CdPb2F6 [P-62m, #189] was studied in DFT-HSE06, where its calculated smallest direct band-gap energy Eg,dir equals 4.27 eV.
ScLi2RbSb2 [P-3m1, #164] was studied in DFT-HSE06, where its calculated smallest direct band-gap energy Eg,dir equals 1.10 eV.
Within DFT-HSE06, BiBaO2I [P4/mmm, #123] is found to have a calculated smallest direct band-gap energy Eg,dir of 2.37 eV.
AuFe2F3 [Fmm2, #42] was studied in r2SCAN+U, where its calculated smallest direct band-gap energy Eg,dir equals 2.18 eV.
Within DFT-HSE06, ReInO4F2 [P-1, #2] is found to have a calculated smallest direct band-gap energy Eg,dir of 4.93 eV.
Within DFT-HSE06, KAsO2 [Pbcm, #57] is found to have a calculated smallest direct band-gap energy Eg,dir of 5.21 eV.
Within r2SCAN+U, FeLaCaO4 [Aem2, #39] is found to have a calculated smallest direct band-gap energy Eg,dir of 2.63 eV.
Within r2SCAN+U+rVV10, ScMnO3 [P-1, #2] is found to have a calculated smallest direct band-gap energy Eg,dir of 2.08 eV.
V2Cs3O5F4 [P-1, #2] was studied in DFT-HSE06, where its calculated smallest direct band-gap energy Eg,dir equals 4.02 eV.
Within DFT-HSE06, MgLi2GeO4 [C222_1, #20] is found to have a calculated smallest direct band-gap energy Eg,dir of 5.74 eV. Experiment gives MgLi2GeO4 (orthorhombic Pmn2_1, Pmn21) a band gap of 5.47 eV (powder, 300 K, diffuse reflectance spectroscopy).
Within r2SCAN+U, Mo2MnO7 [R-3, #148] is found to have a calculated smallest direct band-gap energy Eg,dir of 2.48 eV.
Si3As4S12 [P-43m, #215] was studied in DFT-r2SCAN, where its calculated smallest direct band-gap energy Eg,dir equals 1.54 eV.
SnInNaSe4 [I-4, #82] was studied in DFT-HSE06, where its calculated smallest direct band-gap energy Eg,dir equals 2.47 eV.
AgAsSe2 [C2/c, #15] was studied in DFT-HSE06, where its calculated smallest direct band-gap energy Eg,dir equals 0.69 eV. Experimentally, AgAsSe2 (rocksalt (B1), Fm-3m) has a band gap of 0.9 eV.
Within r2SCAN+U+rVV10, CrFeBr4 [Pc, #7] is found to have a calculated smallest direct band-gap energy Eg,dir of 1.26 eV.
Within DFT-HSE06, AlK2RbF6 [Fm-3m, #225] is found to have a calculated smallest direct band-gap energy Eg,dir of 8.13 eV, a mass per unit volume of 2.92 g/cm^3 and an energy above the convex hull of competing phases of 61 meV/atom.
NiK2O3 [Cmcm, #63] was studied in r2SCAN+U, where its calculated smallest direct band-gap energy Eg,dir equals 0.84 eV.
PdTl2Br5Cl [I4mm, #107] was studied in DFT-HSE06, where its calculated smallest direct band-gap energy Eg,dir equals 1.26 eV.
ZnCePN [R-3m, #166] was studied in DFT-HSE06, where its calculated smallest direct band-gap energy Eg,dir equals 1.27 eV.
BeLa2O4 [P2_1/m, #11] was studied in DFT-HSE06, where its calculated smallest direct band-gap energy Eg,dir equals 5.63 eV.
Within DFT-r2SCAN, K3Bi2O2F5 [Cmc21] is found to have a calculated smallest direct band-gap energy Eg,dir of 3.57 eV.
Within DFT-HSE06, NaBiW2O8 [I-4] is found to have a calculated smallest direct band-gap energy Eg,dir of 4.82 eV, a mass per unit volume of 7.53 g/cm^3 and an energy above the convex hull of competing phases of 1 meV/atom. When NaBiW2O8 (alloy, I41/a) is measured, the band gap is 3.47 eV (optical absorption).
RbNaPbSe2 [I-4m2] was studied in DFT-HSE06, where its calculated smallest direct band-gap energy Eg,dir equals 1.34 eV.
Within DFT-HSE06, cubic Rb2Te is found to have a calculated smallest direct band-gap energy Eg,dir of 2.93 eV.
Within DFT-HSE06, Ca2CuZn2Sb3 [P63/mmc] (no spin) is found to have a calculated smallest direct band-gap energy Eg,dir of 0.23 eV and a mass per unit volume of 5.32 g/cm^3.
Mn2VO4 [I41/amd] was studied in r2SCAN+U, where its calculated smallest direct band-gap energy Eg,dir equals 0.89 eV.
Within r2SCAN+U+rVV10, InNiCl3 [I4/mcm, #140] is found to have a calculated smallest direct band-gap energy Eg,dir of 1.38 eV.
Within DFT-HSE06, SbB3O6 [C2] is found to have a calculated smallest direct band-gap energy Eg,dir of 5.85 eV.
Within DFT-HSE06, Y2Si2O7 [P2_1/c, #14] is found to have a calculated smallest direct band-gap energy Eg,dir of 6.73 eV.
Within DFT-HSE06, PbF2 [P4/nmm, #129] is found to have a calculated smallest direct band-gap energy Eg,dir of 5.42 eV, a mass per unit volume of 8.52 g/cm^3 and an energy above the convex hull of competing phases of 55 meV/atom. Measurements on PbF2 (Fm-3m) find a band gap of 5.84 eV (298 K, reflectance). Measurements on PbF2 (phase not stated) find a density of 8.44 g/cm³ (298 K).
WTaNaO6 [Ima2, #46] was studied in DFT-r2SCAN, where its calculated smallest direct band-gap energy Eg,dir equals 3.91 eV.
KSbSe2 [P-1, #2] was studied in DFT-HSE06, where its calculated smallest direct band-gap energy Eg,dir equals 2.14 eV.